intermetallic Mn₂CoPd [P4/mmm], under uniaxial strain of -2% in the [001] direction | DFT-PBEsol | cell volume per atom: 13 Å³ per atom
LiZnC12 [P6/mmm] | DFT-PBE | unit-cell parameter a: 4.296 Å | lattice parameter c: 11.79 Å | mass density: 1.907 g/cm^3 | average nearest-neighbor distance: 1.700 Å
SnGe2SiO8 [Pmmm] | DFT-PBEsol | harmonic mean of the directional hole effective masses: 1.505 mₑ
MnBi₂O₆ (manganese bismuth oxide) [P4₂/mnm] | PBE+U | unit-cell parameter a: 4.986 Å | lattice parameter c: 9.918 Å
SnS [Fm-3m], on the lattice of GeS | DFT (LDA) | C11: 354.1 GPa | C12: 43.57 GPa | C44: -26.77 GPa
Hg₆SSe₅ [P3m1] | PET-MAD-S 1.6 (machine-learned potential) | cell volume per atom: 29 Å³ per atom
ScAl₂N₃ (scandium aluminum nitride) [Cm] | DFT-PBEsol | electron effective mass: 0.79 mₑ
zinc selenide [P6₃mc], using the ZnS cell parameters | DFT (LDA) | bulk modulus B0: 136 GPa [measured: unstrained ZnSe (F-43m): bulk modulus 59.5 GPa]
Ta₃S₅Te, ultrathin sheet, biaxial in-plane strain ε = +4% | DFT-PBE | total energy per atom referenced to zero strain: 33.73 meV per atom | average in-plane stress σ2D (+ tensile, − compressive): 3.639 N/m
MgZnO2 [R3m], -1.2% biaxial strain in the (0001) plane | DFT-r2SCAN | cell volume per atom: 12 Å³ per atom
ordered Si₂.₅Ge₀.₅C₂ [I-4], biaxial ε∥ = -1%, (001) plane | HSE06@PBE | calculated bandgap: 1.5 eV
InGa₃P₃As [P3m1] | DFT-PBEsol | C33: 165.5 GPa | C44: 34.95 GPa | Hill-averaged Poisson ratio: 0.258 | empirically estimated Vickers hardness: 6.493 GPa | speed of sound (longitudinal, polycrystalline): 5.335 km/s | polycrystalline transverse sound velocity: 3.045 km/s
MgZnSSe [P3m1] | DFT-PBEsol | cell volume per atom: 22 Å³ per atom
K₂TaNbO₆ (potassium tantalum niobium oxide) [Fm-3m] | WC | cell volume per atom: 13 Å³ per atom
CaGe₂O₅ [P-1], uniaxially strained by +3% along [010], zero transverse strain | DFT-r2SCAN | electron effective mass: 0.34 mₑ
CoNiB2 [Amm2], +3% biaxial strain in the (001) plane, other dimensions held | DFT-PBEsol | DOS within ~0.2 eV of EF: 0.551 states/eV per atom | ⟨vF⟩: 3.123 10⁵ m/s | total energy per atom referenced to zero strain: 25.46 meV per atom
Ba₃B₆Ge₂O₁₆ [P-1] | DFT-PBEsol | unit-cell parameter a: 5.097 Å | b-axis lattice constant: 7.646 Å | lattice parameter c: 8.634 Å | mass density: 4.556 g/cm^3 | average nearest-neighbor distance: 1.600 Å | shortest O–X distance (X in the first shell): 1.343 Å
hafnium germanate [P-4m2] | SevenNet-l3i5 (machine-learned potential) | cell volume per atom: 11 Å³ per atom [measured: HfGeO4 (I41/a): volume 10.34 Å³/atom (diffraction)]
In₂B₃N₅ [Fmm2] | rev-vdW-DF2 (remark: doubtful) | harmonic mean of the directional hole effective masses: 1.070 mₑ
MgCo7O8 [P3m1] | rigid-ion Morse (force field) (remark: not the ground state) | C44: 39.99 GPa | Hill-averaged Poisson ratio: 0.370 | speed of sound (longitudinal, polycrystalline): 5.746 km/s | polycrystalline transverse sound velocity: 2.606 km/s | Debye characteristic temperature from elastic data: 382.2 K
ordered Sn₀.₁Ge₀.₉ [R3m] | MACE-MPA-0 (machine-learned potential) | G_Hill: 35.20 GPa | Hill-averaged Young's modulus: 90.17 GPa | C11: 120.2 GPa | C12: 44.60 GPa | C13: 39.20 GPa | C33: 131.0 GPa
Ba2BiTaSe6 [Fm-3m] | DFT-PBEsol | cell volume per atom: 30 Å³ per atom
ordered Ge₀.₂Si₀.₈C [I-4] | DFT-r2SCAN | cell volume per atom: 11 Å³ per atom
PtPdSe4 [P21/c], -2% uniaxial strain along [001] | rev-vdW-DF2 | total energy per atom referenced to zero strain: 4.744 meV per atom | uniaxial stress (+ tensile, − compressive): -3.387 GPa